Simulation summary

PET-OMat-S (machine-learned potential) predicts that MoPt4Ni3 in I4/mmm (at 4.5 GPa) has a volume of 13.6 Å³ per atom.
PBEsol predicts that orthorhombic Sr₂Pb₂SiGe in Imma has a volume of 29.4 Å³ per atom.
PBEsol gives tetragonal Sr₂Au₄AgSn₃ in P4̄m2 ((001) plane strained biaxially by -1%) a volume of 23.8 Å³ per atom.
PBEsol gives tetragonal V₅CuFe₄ in P4/mmm a volume of 11.6 Å³ per atom.
PBEsol+D3(BJ)-ATM predicts that cubic Cd₇Al in Fm3̄m has a volume of 19.7 Å³ per atom.
PET-OMAD-S (machine-learned potential) gives hexagonal ZrScZn₄ in P6₃mc a volume of 16.1 Å³ per atom.
HSE06+D3 predicts that monoclinic C₂H₉N₄O₄Bi in Cc has a volume of 9.6 Å³ per atom.
r²SCAN gives WNi5Al4 in P4/mmm (+1.5% biaxial strain in the (001) plane) a volume of 12.1 Å³ per atom.
PET-MAD-S 1.6 (machine-learned potential) gives Cd3Zn3Se5Te in P3m1 a volume of 26.7 Å³ per atom.
PBEsol predicts that trigonal Lu₂InGaC₂O₂ in P3m1 has a volume of 13.9 Å³ per atom.
r²SCAN predicts that trigonal Pb₆IrO in P3̄1m has a volume of 26.8 Å³ per atom.
r²SCAN predicts that monoclinic Ni₂F₅ in C2/c has a volume of 10.6 Å³ per atom.
PBEsol predicts that tetragonal HfTe in I4₁md has a volume of 22.8 Å³ per atom.
SevenNet-l3i5 (machine-learned potential) gives NbRuCo in P63/mmc a volume of 14.0 Å³ per atom.
MACE-MPA-0 (machine-learned potential) predicts that cubic YAu₂Sn in Fm3̄m has a volume of 22.2 Å³ per atom.
rVV10 gives triclinic C₄H₈N₂O₂Se in P1̄ a volume of 9.6 Å³ per atom.
PET-OMAD-S+D3(BJ) (machine-learned potential) predicts that SbCl5 in P63/mmc (at 0.5 GPa) has a volume of 27.8 Å³ per atom. As measured, SbCl5 (P63/mmc) at ambient pressure has a volume of 32.43 Å³/atom (diffraction).
LDA predicts that orthorhombic R-13 in Cmc2₁ (at 1.5 gigapascals) has a volume of 12.7 Å³ per atom.
HSE06 gives hexagonal CsHgNO₃Cl₂ in P6₃/mmc ((101̄0) plane strained biaxially by +0.5%) a volume of 23.9 Å³ per atom.
PBEsol+D3(BJ) predicts that GaSe in F-43m has a volume of 27.0 Å³ per atom. As measured, GaSe (P63/mmc) has a volume of 24.24 Å³/atom (diffraction).
PET-OMAD-S (machine-learned potential) predicts that monoclinic Hf₂ZrVMn₂Si₄ in Cm (uniaxial strain ε = +0.8% along [010]) has a volume of 15.0 Å³ per atom.
PET-OMat-S (machine-learned potential) gives cubic CdScPdNi in F4̄3m a volume of 16.6 Å³ per atom.
r²SCAN predicts that Y4PtAl3 in Pmm2 has a volume of 24.2 Å³ per atom.
r²SCAN gives orthorhombic Gd₂B₃C₂ in Cmmm (uniaxial strain ε = +1.5% along [001]) a volume of 12.6 Å³ per atom.
r²SCAN gives Cu7Si2 in P-3m1 (at 6 GPa) a volume of 11.3 Å³ per atom.
LDA predicts that monoclinic Ti₇C₂N₅ in C2/m (at 8 gigapascals) has a volume of 9.1 Å³ per atom.
r²SCAN gives hexagonal VCrPt₆ in P6̄m2 a volume of 14.8 Å³ per atom.
MACE-MPA-0 (machine-learned potential) predicts that ZnAl2O4 in P-42m has a volume of 12.1 Å³ per atom. In the lab, ZnAl2O4 (Fd-3m) shows a volume of 9.46 Å³/atom (diffraction).
r²SCAN+rVV10 gives rhombohedral As₂Ga₂S₃Te₃ in R3m ((0001) plane strained biaxially by +0.5%) a volume of 23.4 Å³ per atom.
r²SCAN gives monoclinic Ag₂HfSe₃ in C2/m (at 1 gigapascals) a volume of 23.2 Å³ per atom.
r²SCAN gives orthorhombic HfZr₂N in Cmmm a volume of 17.8 Å³ per atom.
r²SCAN+rVV10 predicts that monoclinic C₆H₈Cl₂N₂Pt in P2/c has a volume of 11.2 Å³ per atom. When C6H8Cl2N2Pt (P2/c) is measured, the volume is 11.66 Å³/atom (296 K, diffraction).